DFT results

formula, space group, case, functional, remark, result, experiment
VFe2Co, P4/mmm, -, rev-vdW-DF2, doubtful, net magnetization 1.05 μB/atom, -
tetragonal AlIn2N3, "I-4m2, No. 119", -, PBEsol, -, formation enthalpy -0.43 eV atom⁻¹, -
L10 FePd, -, FM spin arrangement, LDA, -, mean density of states in a window of roughly ±0.4 eV centred on EF 0.768 states/eV per atom; spin polarization near EF -58.40 %; maximum local spin moment 2.819 μ_B, "FePd (P4/mmm): ordered moment 3.01 μB (for Fe, extrapolated from room temperature to 0 K, by neutron diffraction)"
InGa2AlSb4, Pmm2, -2.4% biaxial strain in the (001) plane, PBEsol, -, energy relative to the unstrained structure 8.855 meV per atom; mean in-plane stress (negative in compression) -1.983 GPa, -
tetragonal Ga2Zr3, "P4/mbm, No. 127", -, LDA, doubtful: it includes the strain energy of another functional's geometry, formation enthalpy -0.60 eV atom⁻¹, -
trigonal TaPbAsO6, "P312, No. 149", -, LDA, -, conduction-band effective mass 0.50 m_0, -
B2 PdMn, -, -, PBE, not the ground state, V/N 15.2 A^3/atom, volume 15.63 Å³/atom (diffraction)
orthorhombic BeGeF4, "Pnma, No. 62", -, LAK, doubtful, directionally averaged hole effective mass (harmonic mean) 4.363 m_0, -
tetragonal AuAgTi6, "P4/mmm, No. 123", "P4/mmm ordering, 67% unlike pairs", EAM (force field), -, ΔE relative to the Fm-3m configuration 0.370 meV per atom, -
fct iron platinum, -, at a pressure of 20 GPa, PBE, -, c-axis Drude plasma frequency 6.197 eV; orientation-averaged ρλ product 7.579 10⁻¹⁶ Ω m²; basal-plane ρλ 6.742 10⁻¹⁶ Ω m²; ρ0 × λ (∥ c) 10.08 10⁻¹⁶ Ω m², -
LaCu4Ni, Cmmm, -, LDA (VWN), -, mean density of states in a window of roughly ±0.2 eV centred on EF 0.533 states/eV per atom, -
trigonal Fe2Bi2K2O7, "P-3m1, No. 164", -, PBE+U, -, maximum local spin moment 4.180 μ_B, -
WTaS3Te, P3m1, -, LDA, -, V/N 18.8 A^3/atom, -
orthorhombic Al2PbS4, "Cccm, No. 66", "+2% (001) biaxial strain, out-of-plane dimension fixed", PBEsol, -, conduction-band effective mass 0.56 m_0, -
C15 W2Zr, -, biaxially strained by -2.4% in the (001) plane, PW91, without LO-TO splitting, maximum zone-center phonon frequency (no LO-TO splitting) 266 cm^-1, -
tetragonal K2SnCl6, P4/mnc, +1.5% uniaxial strain along [001], r2SCAN, -, V/N 28.0 A^3/atom, unstrained K2SnCl6 (P4/mnc): volume 27.61 Å³/atom (diffraction)